Computed values

[DFT-HSE06] Sn4Ge4SeSTe6 (Pm), -1% isotropic strain within the (001) plane: theoretical minimum direct band gap = 0.536 eV, total energy per atom referenced to zero strain = 0.804 meV per atom, average in-plane stress (tensile positive) = -0.831 GPa
[DFT-r2SCAN] PbSe2 (Pbcn): strong optical absorption onset E_onset at 10 μm⁻¹ = 1.271 eV, reflectance (589 nm) = 35.89 %, refractive index n (λ = 589 nm) = 3.620, refractive index n (λ = 193 nm) = 0.982, extinction coefficient at 193 nm = 1.834
[DFT-HSE06] MoO3-II, -0.5% isotropic strain within the (001) plane: theoretical Eg = 3.11 eV; vs lab value: unstrained MoO3 (orthorhombic layered, Pnma): band gap 3.0 eV
[MACE-MPA-0 (machine-learned potential)] LiIrPb2O6 (R3) (remark: doubtful: it relaxed to a cell whose proportions differ from the given one's by over 8%): mean atomic volume = 14.4 Å³/atom